First-principles data

formula & symmetry & case & measured & functional & result \\
\hline
Bi2Hg3S2Cl8 & C2/m, #12 & - & volume 26.40 Å³/atom (293 K, diffraction) & revPBE+D3 & volume 26.5 Å³/atom \\
rock-salt cesium hydride & Fm-3m, #225 & - & cohesive energy 82 kcal/mol, or 1.78 eV per atom (atomization energy per formula unit) & r2SCAN & cohesive energy 1.77 eV per atom \\
uranium trisilicide (USi3) & Pm-3m, #221 & - & - & optB86b-vdW & spin moment of U 0.00 μB \\
chalcopyrite copper gallium telluride & I-42d, #122 & - & bulk modulus 44 GPa (chalcopyrite) & PET-MAD, Reuss's bound at 300 K, on a structure that the potential relaxed and DFT didn't & bulk modulus 50 GPa \\
triclinic copper tungstate & - & - & a = 4.709, b = 5.845, c = 4.884 Å (triclinic cuproscheelite, powder x-ray diffraction, on the paper's own axes) & r2SCANh & lattice constant a 4.718 Å; lattice constant b 4.862 Å; lattice constant c 5.859 Å; cell angle α 87.98 degrees; cell angle β 82.02 degrees; cell angle γ 87.05 degrees \\
ZnAs & Pbca & on the r2SCAN structure & band gap 0.9 eV (diffuse reflectance) & HISS & theoretical band gap 1.17 eV \\
pyrite iron(II) disulfide & - & - & volume 13.24 Å³/atom (diffraction) & HSE06 & volume 13.3 Å³/atom \\
RuO2 & P42/mnm & - & a = 4.51, c = 3.11 Å (tetragonal) & PBE0 & lattice constant a 4.497 Å; lattice constant c 3.098 Å \\
hydrogen trititanate (Ti3O5(OH)2) & C2/m, #12 & - & - & BLYP & formation energy -2.58 eV/atom \\
LuCo3B2 & P6/mmm, #191 & - & - & revPBE+D3 & spin moment of Co 0.00 μB \\
potassium disilicate (K2Si2O5) & Cc, #9 & - & volume 15.15 Å³/atom (150 K, diffraction) & r2SCAN & volume 15.3 Å³/atom \\
KSi2P3 & C2/c, #15 & geometry optimized with r2SCAN & - & HLE17 & theoretical band gap 1.62 eV \\
rhombohedral titanium trifluoride & - & - & volume 14.53 Å³/atom (diffraction) & r2SCANh & volume 14.2 Å³/atom \\
MgB4 & Pnma & - & volume 9.04 Å³/atom (diffraction) & PBE+D3 & volume 8.7 Å³/atom \\
B1 calcium selenide & - & - & zone-centre LO phonon 220 cm⁻¹ & PBE0 & highest phonon at Γ with LO-TO splitting 264 cm⁻¹; LO phonon at Γ 264 cm⁻¹ \\
CeRh3 & Pm-3m & - & - & PBE0 & net magnetic moment 0.00 μB/atom \\